Computed values

La3Pt8Bi (R3m) | DFT (r2SCAN) | states at the Fermi level per eV per atom of its element (La 5d) 0.35 | states at the Fermi level per eV per atom of its element (La 4f) 0.062 | states at the Fermi level per eV per atom of its element (Pt 5d) 0.33 | states at the Fermi level per eV per atom of its element (Bi 6s) 0.030 | states at the Fermi level per eV per atom of its element (Bi 6p) 0.71
SrZn2GaSn (I4mm) | DFT (r2SCAN) | mean Bader basin volume (Sr) 19.7 Å³ | mean Bader basin volume (Zn) 18.8 Å³ | mean Bader basin volume (Ga) 22.4 Å³ | mean Bader basin volume (Sn) 31.1 Å³
PtTeBr2 (P-1) | r2SCAN+rVV10 | elastic constant (C44) 15.1 GPa | elastic constant (C55) 16.8 GPa | elastic constant (C66) 16.9 GPa | elastic constant (C14) -5.3 GPa | elastic constant (C15) -2.0 GPa | elastic constant (C16) -12.2 GPa
Sr2MnHfO6 (P4/mmm) | r2SCAN+U shifted to the HSE06 gap | calculated onset above band gap 0.22 eV | onset of direct absorption at 10 per μm 2.24 eV | direct absorption at 589 nm 1.1 per μm | efficiency of an ideal solar cell 0.5 μm thick by direct absorption 20.8 %
Sr2Ni4InAs3 (P-4m2) | DFT (r2SCAN) | reflectance (450 nm) 30 % | reflectance (550 nm) 45 % | reflectance (633 nm) 54 % | reflectance (650 nm) 55 %
silver(I) selenite (Ag2SeO3) (P21/c) | hybrid DFT (HSE06) | calculated band gap 3.35 eV [expt.: band gap = 3.72 eV (powder, diffuse reflectance)]
ordered NiGa0.8Al0.2 (P4/mmm) | DFT (r2SCAN) | formation energy -0.42 eV/atom
Sc4FePd3 (P4/mmm) | DFT (r2SCAN) | field gradient Vzz (Fe) 0.76 ×10²¹ V/m² | field gradient's asymmetry (Fe) 0.00
ScTiPt6 (P4/mmm) | DFT (r2SCAN) | quadrupole coupling size (Ti) 2.30 MHz | highest NQR line (Ti) 0.492 MHz
In3Se2S2 (C2/m) | DFT (r2SCAN) | bulk modulus 49 GPa
Fr2Tl3Br5 (C2/m) | r2SCAN+rVV10 shifted to the HSE06 gap | refractive index at long wavelengths 1.93 | electronic permittivity 3.73 | refractive index at 589 nm 2.00 | birefringence at long wavelengths 0.070 | birefringence at 589 nm 0.084 | Abbe number 18
Cr5Fe (Cmmm) | DFT (r2SCAN) | site moments (Fe) -0.41 μB